Calculated properties

[HSE06@PBE] GaAlN2 (space group P3m1), P3m1 order with 25% unlike pairs: computed band gap = 4.1 eV
[HSE06] WZ InP: computed band gap = 1.3 eV [experiment: InP (P63mc): band gap = 1.42 eV (nanostructure, 300 K, photoluminescence)]
[HSE06] Zn3SeTe2 (space group I-4m2): computed band gap = 2.1 eV
[LDA] Y3ScIn2N6 (space group Pmmm), +3% isotropic strain within the (001) plane (remark: doubtful: the gap is so narrow that the bands may be crossed or inverted): computed band gap = 0.0 eV
[PBEsol] MnFeCo2 (space group P4mm), +1% uniaxial strain parallel to [100] (remark: doubtful): computed band gap = 0.0 eV
[PBE] ordered TaW0.5Mo1.5 (space group Amm2), +6.75% [001]/[100] shear strain: computed band gap = 0.0 eV
[PBEsol] CuTaO3 (space group R-3c): computed band gap = 0.7 eV [experiment: band gap = 2.23 eV (powder, diffuse reflectance)]
[r2SCAN] BiSbTe4 (space group C2/m): computed band gap = 0.0 eV
[HSE06] Zn3Pb5O8 (space group P4mm), on the lattice of Zn3Sn5O8: computed band gap = 1.7 eV
[r2SCAN] NaCrO2 (space group C2/m), +3% uniaxial strain parallel to [001]: computed band gap = 2.6 eV
[HSE06@PBE] ordered MoS0.5Se1.5 (space group P3m1): computed band gap = 1.3 eV
[r2SCAN] Sr2PbSn3O9 (space group P4/mmm), at 4.5 GPa: computed band gap = 2.5 eV
[GW (G0W0@PBE)] ordered Hf0.75Zr0.25O2 (space group P-4m2), -2.4% isotropic strain within the (001) plane: computed band gap = 6.1 eV
[r²SCAN+rVV10] SbNbAs2Cl2 (space group P3m1): computed band gap = 0.0 eV
[r2SCAN] Y2CdS4 thiospinel, (001) biaxial strain, ε∥ = +3%, ε⊥ = 0: computed band gap = 1.6 eV
[HSE06] ordered CdS0.2Se0.8 (space group R3m), (001) biaxial strain, ε∥ = +3%, ε⊥ = 0: computed band gap = 1.5 eV
[PBE] ordered CdGe0.5Si0.5O3 (space group R3): computed band gap = 2.1 eV
[PBE] Li2GeTeO6 (space group R3), +1% isotropic strain within the (0001) plane: computed band gap = 1.7 eV [experiment: unstrained Li2GeTeO6 (R3): band gap = 4.65 eV (powder, diffuse reflectance)]
[r2SCAN] WSe2, atomically thin sheet, keeping the WS2 lattice: computed band gap = 1.7 eV
[PBE] TlGaSeTe (space group Fmmm), -1% uniaxial strain parallel to [100]: computed band gap = 0.4 eV
[PBEsol] TiV2NbO8 (space group Cmmm), -1.5% uniaxial strain parallel to [100]: computed band gap = 0.0 eV
[HSE06@PBE] Pb2ZrSnO6 (space group R3m): computed band gap = 4.5 eV
[PBEsol] ScTaPd6 (space group P4/mmm), +4.5% uniaxial strain parallel to [001]: computed band gap = 0.0 eV
[PBE0] In2AlP2Sb (space group Imm2): computed band gap = 1.6 eV